DFT results

[optB86b-vdW] SbTeI (space group No. 62): formation energy per atom = -0.23 eV/atom [experimental value: SbTeI (C2/m): formation enthalpy -55.9 kJ/mol (at 298 K, by electromotive force measurements)]
[GGA-PBEsol] K₆AlO₃ (space group No. 2): formation energy per atom = -1.36 eV/atom
[r²SCAN] Sc₃IrC₄ (space group No. 71): formation energy per atom = -0.62 eV/atom
[r²SCAN] Mg₂HfTiN₄ (space group No. 166): formation energy per atom = -1.59 eV/atom
[r²SCAN] ScCu₃Ga₂ (space group No. 194): formation energy per atom = -0.32 eV/atom
[HSEsol] SrCN₂ (space group No. 58): formation energy per atom = -0.90 eV/atom [experimental value: SrCN2 (phase not stated): formation enthalpy -72.5 kcal/mol (298 K)]
[r²SCAN] CsGe₈H (space group No. 11): formation energy per atom = -0.04 eV/atom
[r²SCAN] CaDyTiNbO4N2 (space group Pc): formation energy per atom = -2.79 eV/atom
[r2SCAN+rVV10] Ge2Te3 (space group R-3m): formation energy per atom = -0.01 eV/atom
[r²SCAN] CoGa₂ (space group No. 123): formation energy per atom = -0.20 eV/atom
[GGA-PBEsol] Zn(OH)₂·H₂O (space group No. 1): formation energy per atom = -1.18 eV/atom
[r2SCAN+rVV10] DySb₂AsSe₆ (space group No. 11): formation energy per atom = -0.69 eV/atom
[r²SCAN] FeB₂ (space group No. 191): formation energy per atom = -0.02 eV/atom
[r²SCAN] Sc₄TiN₅ (space group No. 87): formation energy per atom = -2.13 eV/atom
[SCAN] BaRh₂Ir₂Si₄ (space group No. 12): formation energy per atom = -0.88 eV/atom
[r²SCAN] Cs₂Zn₃Sn₂Bi₆ (space group No. 217): formation energy per atom = -0.16 eV/atom